Computed values

compound  symmetry  case  method  remark  result  observed
beta-In2Se3  R-3m  -  PBE+D3(BJ)  -  volume 24.8 Å³/atom  volume = 27.85 Å³/atom (diffraction)
Au<sub>4</sub>Ga<sub>4</sub>SSe<sub>7</sub>  No. 156  -  r2SCAN+D3(BJ)  -  average DOS within approximately ±0.4 eV of the Fermi level 0.309 states/eV per atom  -
Al<sub>3</sub>Mo  No. 139  uniaxial strain ε = +0.8% along [110]  GGA-PBEsol  -  average DOS within approximately ±0.2 eV of the Fermi level 0.779 states/eV per atom; Fermi velocity averaged over the Fermi surface 2.992 10⁵ m/s; strain energy 0.850 meV/atom; uniaxial stress σ (positive in tension) 2.252 GPa  -
bismuth(III) telluride  -  two-dimensional (2D) nanosheet, uniaxial ε = +3% along the shortest lattice translation  HSE06@PBE  -  ionization energy 5.64 eV  -
MgO<sub>2</sub>Zn  No. 166  (0001) biaxial strain, ε<sub>∥</sub> = +2%, ε<sub>⊥</sub> = 0  GLLB-SC  doubtful  orientationally averaged effective hole mass (harmonic average) 1.179 mₑ  -
AsCaPTi<sub>2</sub>  No. 156  at a pressure of 4 GPa  GGA-PBE  -  volume 19.7 Å³/atom  -
Co<sub>3</sub>Fe<sub>4</sub>Mn  No. 35  (001)-plane biaxial strain: -0.75%  GGA-PBE  -  average DOS within approximately ±0.2 eV of the Fermi level 1.024 states/eV per atom; spin polarization near E<sub>F</sub> -11.65 %; largest atomic spin magnetic moment 2.568 μB; strain energy 1.537 meV/atom; average in-plane stress (tensile positive) -2.802 GPa  -
Al<sub>4</sub>Cu<sub>4</sub>PdSn  No. 8  -  PET-OMat-S (machine-learned potential)  -  volume 15.3 Å³/atom  -
Hf<sub>2</sub>O<sub>8</sub>TiZr  No. 25  uniaxial strain ε = +1.5% along [100]  GGA-PBE  -  strain energy 2.192 meV/atom; uniaxial stress σ (positive in tension) 3.569 GPa  -
tetragonal strontium magnesium tungstate  -  (001)-plane biaxial strain: -2.4%  GGA-PBE  -  ε<sub>⊥</sub> (normal to the (001) plane) 2.090 %  -
orthorhombic palladium monogermanide  -  (010)-plane biaxial strain: +2%  GGA-PBE  -  average DOS within approximately ±0.2 eV of the Fermi level 0.299 states/eV per atom  -
Ba3Pb2O7  I4/mmm  -  PET-OMat-S (machine-learned potential)  -  Hill shear modulus 53.01 GPa; Young's modulus (Voigt–Reuss–Hill average) 133.0 GPa; elastic constant C<sub>11</sub> 167.1 GPa; elastic constant C<sub>12</sub> 42.79 GPa; elastic constant C<sub>13</sub> 54.34 GPa; elastic constant C<sub>33</sub> 177.5 GPa  -
CGe<sub>3</sub>  No. 156  -  PET-OMAD-S (machine-learned potential)  -  E<sub>f</sub> 0.50 eV per atom  -
Ge2VSbTe5  P3m1  +1.6% biaxial strain in the (0001) plane, other dimensions held  rev-vdW-DF2  -  net magnetization 0.23 Bohr magnetons per atom  -
BMo<sub>2</sub>NZr<sub>4</sub>  No. 164  -  PET-OMat-S (machine-learned potential)  -  volume 16.5 Å³/atom  -
Ga<sub>2</sub>PSb  No. 166  -  PET-OMat-S (machine-learned potential)  -  lowest optical phonon frequency at Γ (imaginary shown as negative) 57.68 cm^-1  -